zinc cyanamide (I$\bar{4}$2d, #122), -0.5% uniaxial strain along [110] by PET-OMAD-S+D3(BJ) (machine-learned potential) => E$_{strained}$ − E$_{unstrained}$ 0.052 meV atom⁻¹, σ$_{uniaxial}$ (tensile > 0) -0.259 GPa
In$_{2}$NSb (R3m, #160) by PET-MAD-S 1.6 (machine-learned potential) (remark: without LO-TO splitting) => highest phonon wavenumber at q = 0 (without LO–TO splitting) 554 cm⁻¹
AuAg$_{2}$RbS$_{2}$ (C2/m, #12), +0.8% biaxial strain in the (010) plane by PET-OMat-S (machine-learned potential) => average volume per atom 31.2 A^3/atom
chromium monoboride (Cmcm, #63), +3.6% shear strain between [100] and [010] by SevenNet-l3i5 (machine-learned potential) (remark: without LO-TO splitting) => highest phonon wavenumber at q = 0 (without LO–TO splitting) 795 cm⁻¹
BaSr4N2Te2 (C2/m) by r2SCAN+D3(BJ) => E$_{f}$ -1.25 eV/atom
Y$_{4}$SeS$_{3}$Cl$_{4}$ (Fmm2, #42) by LDA (remark: doubtful: it includes the strain energy of another functional's geometry) => E$_{f}$ -2.32 eV/atom
Ga$_{4}$In$_{3}$SbAs$_{6}$ (Cm, #8) by PBEsol => θ$_{D}$^el 271.5 K
Mn4Al3Si (P4/mmm), +0.75% biaxial strain in the (001) plane by PBEsol+SOC => calculated bandgap 0.00 eV
Au2CuSiTe4 (I-4) by PBEsol => density of states within about 0.2 eV of the Fermi energy 0.502 states/eV per atom
Pt$_{3}$YP (P4mm, #99) by r²SCAN => average volume per atom 17.3 A^3/atom
CoLuBN (P4/nmm, #129) by MACE-MPA-0 (machine-learned potential) => minimum optical phonon frequency ω$_{min}$ at the Γ point (imaginary modes negative) 97.80 cm⁻¹
V2CO (P4/mmm) by MACE-MPA-0 (machine-learned potential) (remark: not the ground state) => isotropic shear modulus μ (Hill approximation) 81.75 GPa, polycrystalline Young's modulus (Hill) 206.9 GPa, C$_{11}$ 344.6 GPa, C$_{12}$ 169.6 GPa, C$_{13}$ 87.75 GPa, C$_{33}$ 136.1 GPa
ordered Ca$_{4}$Sn$_{0.5}$Ge$_{0.5}$P (I4/mmm, #139), at 2 GPa by MS-PBEl => average volume per atom 29.3 A^3/atom
ilmenite cadmium metastannate, -1.2% biaxial strain in the (10-10) plane by LDA => E$_{strained}$ − E$_{unstrained}$ 2.543 meV atom⁻¹, half-trace of the in-plane stress tensor (compression negative) -2.708 GPa
4H(a)-tantalum diselenide, -3% biaxial strain in the (0001) plane, other dimensions held by HSE06+D3(BJ) => density of states within about 0.4 eV of the Fermi energy 0.531 states/eV per atom, E$_{strained}$ − E$_{unstrained}$ 28.85 meV atom⁻¹, half-trace of the in-plane stress tensor (compression negative) -7.557 GPa
CdMg2S2Se (R3m), at 2 GPa by rev-vdW-DF2 (remark: doubtful: the cell isn't fully relaxed) => calculated direct band gap 1.365 eV
In$_{2}$Al$_{2}$NAsSb$_{2}$ (Fmm2, #42) by LDA => calculated bandgap 0.00 eV
NaSbTe2 (R-3m) by PBEsol => average volume per atom 30.9 A^3/atom
Zr$_{2}$MgC (P6$_{3}$/mmc, #194) by PBEsol (remark: without LO-TO splitting) => highest phonon wavenumber at q = 0 (without LO–TO splitting) 584 cm⁻¹
V$_{2}$NbC$_{2}$ (R$\bar{3}$m, #166) by PBEsol => bulk modulus B 247 GPa
silicon (C2/m, #12) by PBEsol => average volume per atom 20.8 A^3/atom; vs experiment: Si (Fd-3m): volume = 20.02 Å³/atom (298 K, diffraction)
Ga$_{3}$Al$_{2}$P$_{4}$Bi (R3m, #160) by PBEsol => C$_{33}$ 127.6 GPa, C$_{44}$ 24.68 GPa, Poisson's ratio from the Hill-averaged bulk and shear moduli 0.309, polycrystalline longitudinal sound velocity 4.974 km/s, polycrystalline transverse sound velocity 2.615 km/s, θ$_{D}$^el 309.9 K
wurtzite indium(III) phosphide (P6$_{3}$mc, #186), +4.5% shear strain between [11-20] and [0001] by DD-PBE0 => calculated bandgap 1.14 eV; vs experiment: InP (P63mc): band gap = 1.42 eV (nanostructure, 300 K, photoluminescence)
Cs2SnS2O8 (R-3m) by HSE06 => calculated bandgap 5.18 eV